compound & symmetry & measured & theory & volume [Å³ per atom] \\
\hline
Li3SiS & No. 166 & - & r2SCAN meta-GGA & 16 \\
Ta3C2 & No. 166 & - & r2SCAN meta-GGA & 13 \\
FePtP6 & C2/m & - & r2SCAN meta-GGA & 15 \\
V2W3O14 & No. 166 & - & r2SCAN+U+rVV10 & 14 \\
Cs2GeSb2 & Ibam & - & r2SCAN meta-GGA & 45 \\
Zn2Sn5Te8 & No. 166 & - & r2SCAN meta-GGA & 32 \\
Ba4Cu7Sc2AlO6 & No. 139 & - & r2SCAN meta-GGA & 17 \\
YPt3Be2 & No. 191 & - & r2SCAN meta-GGA & 15 \\
GaReO5 & No. 82 & - & r2SCAN meta-GGA & 13 \\
LaCo4AlO3N & No. 99 & - & r2SCAN meta-GGA & 11 \\
AgTaO3 & R-3c & AgTaO3 (R3c): volume 12.10 Å³/atom (diffraction) & r2SCAN+rVV10 & 12 \\
InRh12Sb10Se13 & No. 143 & - & r2SCAN+rVV10 & 20 \\
Ti2SnO6 & No. 162 & - & r2SCAN meta-GGA & 11 \\
La2Ce2TiN5 & No. 71 & - & DFT (PBEsol) & 16 \\
Gd8Lu4Al17Si3O45N3 & No. 1 & - & r2SCAN meta-GGA & 11 \\
ordered In2Se2.5S0.5 & No. 119 & - & r2SCAN meta-GGA & 27 \\
Ru3Ir2ZnSi4 & No. 12 & - & r2SCAN meta-GGA & 13 \\
Ni7Si & No. 212 & - & r2SCAN meta-GGA & 10 \\
K2Nb6P3S6 & No. 193 & - & r2SCAN meta-GGA & 20 \\
Pt3Si & Immm & - & r2SCAN meta-GGA & 16 \\
Sr5Ru3H16 & No. 160 & - & r2SCAN meta-GGA & 12 \\
GdScO2 & No. 166 & - & r2SCAN meta-GGA & 17 \\
Ba5La3Sb6 & No. 4 & - & r2SCAN+rVV10 & 37 \\
Th2(CN2)N2 & P-3m1 & - & HSE06 hybrid DFT & 16 \\
lithium hexatitanate & No. 12 & volume 12.32 Å³/atom (diffraction) & r2SCAN meta-GGA & 12 \\
NaBa2Y3Ag3Te9 & No. 63 & - & DFT (PBEsol) & 30 \\
ordered Hg0.75Zn0.25F & No. 14 & - & r2SCAN+rVV10 & 16 \\
Ba2LaC10O3 & No. 59 & - & r2SCAN meta-GGA & 14 \\
Rb2Sr2GeNb2O10 & No. 123 & - & r2SCAN meta-GGA & 14 \\
Li10Mg4MoN8 & I-4m2 & - & HSEsol & 10 \\
Mg3Si4O10Cl2 & C2/m & - & r2SCAN+U+rVV10 & 12 \\
SrMgPI & No. 156 & - & r2SCAN meta-GGA & 31 \\